Computed values

| Crystal | Space group | System | Method | Result | experiment |
|---|---|---|---|---|---|
| tetragonal CoNSr | I4/mmm | - | hybrid DFT (HSE06) | calculated band gap 0.73 eV | - |
| Fe2O4Si spinel | - | - | r2SCAN+U | volume 10.0 Å³ per atom | volume 9.98 Å³/atom (296 K, diffraction) |
| cubic F2Sr | - | - | derived from diffusion Monte Carlo on cohesion (with LDA's fixed nodes) and from the RPA on formation and cohesion (on r2SCAN's orbitals) | shortfall of the RPA's cohesive energy 0.19 eV per atom | - |
| orthorhombic As2HfLa2O10 | Pbcn | non-spin-polarized | r2SCAN+rVV10 | volume 12.9 Å³ per atom | - |
| orthorhombic B3Pd2 | Pmn21 | - | the learned potential PET-MAD, at its own relaxed structure and not DFT's | volume in a learned potential, at its own relaxed structure 10.14 Å³ per atom; formation energy in a learned potential, at its own relaxed structures -0.003 eV per atom; energy above rivals in a learned potential, at its own relaxed structures 164 meV per atom | - |
| monoclinic CHfZr2 | Cm | - | DFT (r2SCAN) | density 8.44 g/cm³; energy above competing phases 18 meV/atom; cohesive energy 6.90 eV/atom; states at Fermi level 0.47 per eV per atom | - |
| cubic CsFe12LaO20 | F23 | - | hybrid DFT (HSE06) | calculated least direct gap 3.95 eV; density 4.05 g/cm³; energy above competing phases 101 meV/atom | - |
| orthorhombic Rh2RuTe6 | Pnma | - | r2SCAN+rVV10 | energy of formation -0.45 eV per atom | - |